DFT results

With GFN1-xTB (tight binding), we obtain for Bi8Te5Se (space group P2/m) a mean atomic volume of 30.7 Å³/atom.
Calculations on B20 PdAl with DFT (PBE) yield a mean atomic volume of 14.7 Å³/atom.
With DFT (PBEsol), we obtain for half-Heusler MgCuBi a mean atomic volume of 21.2 Å³/atom.
Calculations on SnSi2O6 (space group C2) with SevenNet-l3i5 (machine-learned potential) yield a mean atomic volume of 14.8 Å³/atom.
With DFT (PBEsol), we obtain for Hf3Zr3N6S2O (space group Cm) a mean atomic volume of 13.2 Å³/atom.
With DFT (PBE), we obtain for Li9Ge4 (space group P6_3/mmc) a mean atomic volume of 15.9 Å³/atom. In experiments on Li9Ge4 (Cmcm), the volume is 16.61 Å³/atom (diffraction).
Calculations on Pb3CdS4 (space group R-3m) with DFT (PBE) yield a mean atomic volume of 25.4 Å³/atom.
With DFT (PBEsol), we obtain for rock-salt KH a mean atomic volume of 21.6 Å³/atom. In the lab, it shows a volume of 23.15 Å³/atom (diffraction).
With DFT (PBE), we obtain for MgCdZn4O6 (space group P3m1) a mean atomic volume of 13.1 Å³/atom.
Calculations on CrFeSeTe (space group P3m1) with MACE-MPA-0 (machine-learned potential) yield a mean atomic volume of 19.4 Å³/atom.
With SCAN, we obtain for CsMgBr3 (space group P6_3/mmc) a mean atomic volume of 32.7 Å³/atom.
With DFT (PBEsol), we obtain for YInSi2O7 (space group C2) a mean atomic volume of 12.5 Å³/atom.
With PBE+D3(BJ), we obtain for TaNb2Se6 (space group C2/m) a mean atomic volume of 20.8 Å³/atom.
Calculations on CaLaSn (space group P6_3/mmc) with PET-MAD-S 1.6 (machine-learned potential) yield a mean atomic volume of 30.7 Å³/atom.
With MACE-MPA-0 (machine-learned potential), we obtain for AlGaO3 (space group R32) a mean atomic volume of 9.3 Å³/atom.
Calculations on AgAl5 (space group C2/m) with DFT (PBE) yield a mean atomic volume of 16.7 Å³/atom.